Simulation summary

DFT-PBE run on WTiO₅ in Pmn2₁, No. 31 finished: cell volume per atom = 13.5 Å³ per atom
DFT-PBEsol run on ZrO2 in P42/nmc finished: cell volume per atom = 11.0 Å³ per atom; vs expt.: volume = 11.13 Å³/atom (diffraction)
revPBE+D3(BJ) run on Mg6AlSn in P-6m2 finished: cell volume per atom = 20.3 Å³ per atom
DFT (LDA) run on 1T-VS₂ finished: cell volume per atom = 15.4 Å³ per atom
rVV10 run on ScGe₂GaTe₅ in P3m1, No. 156 finished: cell volume per atom = 29.5 Å³ per atom
PET-OMat-S (machine-learned potential) run on Au₂AgRb₃C₆N₆ in P1̄, No. 2 finished: cell volume per atom = 27.6 Å³ per atom
PET-OMat-S (machine-learned potential) run on TiZr3S8 in R-3m finished: cell volume per atom = 22.8 Å³ per atom
DFT-PBEsol run on Ti₂ZrHfPb₄O₁₂ in I4mm, No. 107 finished: cell volume per atom = 13.4 Å³ per atom